Computed values

| Crystal | Space group | Method | ΔHf [eV/atom] | measured |
|---|---|---|---|---|
| Nd₂Co₅B₂ | #63 | r2SCAN | -0.18 | - |
| SrSiN₂ | #64 | r2SCAN | -1.39 | - |
| K5AgO | C2/c | r2SCAN | -0.44 | - |
| Rb₃La₃NpS₈ | #166 | r²SCAN+rVV10 | -2.10 | - |
| Ba2Pt2Zn | Immm | r2SCAN | -0.74 | - |
| CsK₂Cd₂Cl₇ | #139 | r²SCAN+rVV10 | -1.89 | - |
| RbNaHg₂I₆ | #146 | r²SCAN+rVV10 | -0.79 | - |
| Hf₂TaCo | #123 | r2SCAN | -0.13 | - |
| Sc₂Co₃Ir | #166 | r2SCAN | -0.49 | - |
| FeRhPt₂ | #139 | r2SCAN | -0.23 | - |
| NiCd | #227 | r2SCAN | -0.01 | - |
| geminite (CuHAsO₄·H₂O) | - | r²SCAN+rVV10 | -1.12 | formation enthalpy = -1112 kJ/mol for CuAsO5H3 (triclinic geminite, powder, 298.15 K, acid-solution calorimetry) |
| Hf₂Co₄Ga₃ | #12 | r2SCAN | -0.36 | - |
| Ti₄Co₂Al₅ | #10 | r2SCAN | -0.40 | - |
| YCuBi₂ | #129 | r²SCAN+rVV10 | -0.49 | - |
| Au₂GeBi | #166 | r2SCAN | 0.07 | - |
| Hg3(AsO4)Br | P213 | r2SCAN | -0.82 | - |
| Cs4KPu3Cl12 | Im-3m | r²SCAN+U | -2.33 | - |
| Mg2Zn2In | Cmmm | r2SCAN | -0.10 | - |
| FeTeS | #31 | r2SCAN | -0.20 | - |
| CoPtSn₄ | #166 | r2SCAN | -0.20 | - |
| CsTlSb | #2 | r²SCAN+rVV10 | -0.39 | - |
| TlMn₃(BO₃)₄ | #5 | r²SCAN+U | -2.18 | - |
| Ni₄PdCu | #12 | r2SCAN | 0.05 | - |
| alpha-LuAlB₄ | - | r2SCAN | -0.54 | - |
| CuAu-ordered InGaSb₂ | - | r²SCAN+rVV10 | -0.19 | - |
| Ca₃GaN₃ | #160 | r2SCAN | -0.87 | - |
| Cs₂NaScBi₂ | #72 | r²SCAN+rVV10 | -0.73 | - |
| Y₄CoRh₃ | #123 | r2SCAN | -0.68 | - |
| K₂ZnNp₃O₁₂ | #12 | r2SCAN | -2.54 | - |
| C₂₀H₁₇NO₂ | #1 | r²SCAN+rVV10 | -0.11 | - |
| SrThAs₂ | #166 | r²SCAN+rVV10 | -1.61 | - |